Calculated properties

- Y2ScInN (space group P4/mmm, no. 123): BEEF-vdW calculated band gap 0.0 eV
- UCuP2 (space group I4/mmm), +3% biaxial strain in the (001) plane: HSE12s net moment 0.5 μB per atom [experiment: unstrained UCuP2 (I4/mmm): saturation moment per atom 0.245 μB (single crystal, magnetisation)]
- ScB3N4 (space group P-43m), P-43m order: OFR2 median energy of the optical transitions 8.200 eV
- SrCa3Pt2Pd (space group R-3m), R-3m order with 25% unlike pairs: HSE06 density of states within about 0.4 eV of the Fermi level 0.275 states/eV per atom
- TiMn2Se6 (space group P-3m1, no. 164), under 1 GPa pressure: r²SCAN+rVV10 lattice constant a 3.547 Å, lattice constant c 17.18 Å, density 5.600 g/cm³, mean distance to the nearest neighbour 2.500 Å, shortest distance from Ti to its first shell of neighbours 2.549 Å, longest distance from Ti to its first shell of neighbours 2.549 Å
- VTiTaO6 (space group P42nm, no. 102): SOGGA volume 11 Å³ per atom
- MnCu4Zn5 (space group P4/mmm, no. 123): PET-OMat-S (machine-learned potential) volume 13 Å³ per atom
- Hf2NbTe6 (space group P-31m, no. 162), P-31m ordering, 33% unlike pairs: LDA (remark: doubtful: it includes the strain energy of another functional's geometry) energy relative to the P-31m order with 67% unlike pairs -1.127 meV/atom
- ZnSnBr6 (space group R-3): r2SCAN volume 28 Å³ per atom
- Na2TlPS4 (space group I-42m, no. 121): DSH calculated band gap 4.4 eV
- TiMnTe4 (space group C2/m, no. 12), under biaxial strain of +0.8% in the (100) plane: r²SCAN+rVV10 longest distance from Mn to its first shell of neighbours 2.753 Å, strain normal to the (100) plane -1.024 %
- Mn4Co3Pd (space group P4/mmm): PBEsol density of states within about 0.2 eV of the Fermi level 0.781 states/eV per atom, spin polarisation near the Fermi level 70.37 %, largest spin moment on one atom 3.382 μB, magnetocrystalline anisotropy (positive for an easy axis) 0.029 meV/atom, magnetocrystalline anisotropy per volume (positive for an easy axis) 0.385 MJ/m³, orbital moment of the most magnetic element 0.011 μB
- TiMnPd6 (space group P4/mmm, no. 123): WC (remark: doubtful: it includes the strain energy of another functional's geometry) energy of formation -0.4 eV per atom
- K2VCl3F (space group Immm, no. 71), NSP calculation: PBEsol volume 21 Å³ per atom
- HfSiO4 (space group F-43m, no. 216): GW (G0W0 from HSE06) calculated band gap 7.6 eV [experiment: HfSiO4 (amorphous): band gap 6.0 eV]
- RhAg2Cu2Al5 (space group Cm, no. 8): r²SCAN+rVV10 energy of formation -0.3 eV per atom
- W2TiS5Te (space group Cm), +0.5% biaxial strain in the (001) plane: GFN1-xTB (tight binding) (remark: doubtful: it relaxed to a cell whose proportions differ from the given one's by over 8%) calculated smallest direct gap 0.205 eV
- Zn4AlGaO7 (space group P63/mmc, no. 194), under biaxial strain of -1.5% in the (0001) plane: PBEsol mean electron mass 0.21 electron masses
- Fe3Ir8 (space group C2/m, no. 12): PBEsol shortest distance from Fe to its first shell of neighbours 2.615 Å, longest distance from Fe to its first shell of neighbours 2.681 Å
- Ni3Co2 (space group Cmmm, no. 65): r2SCAN volume 11 Å³ per atom
- MnVCo3Ni3 (space group Amm2): PBEsol+DMFT largest lasting moment of a d shell in the paramagnet 3.076 μB, largest instantaneous moment of a d shell 3.354 μB
- MgGe2ZnO4 (space group Pmm2, no. 25): MGGAC mean electron mass 0.66 electron masses
- SrCuSeF (space group P4/nmm, no. 129): LDA hole mass (harmonic mean over directions) 0.571 m_e
- Pb2AlTaO6 (space group Fm-3m, no. 225): PBEsol bulk modulus 188 GPa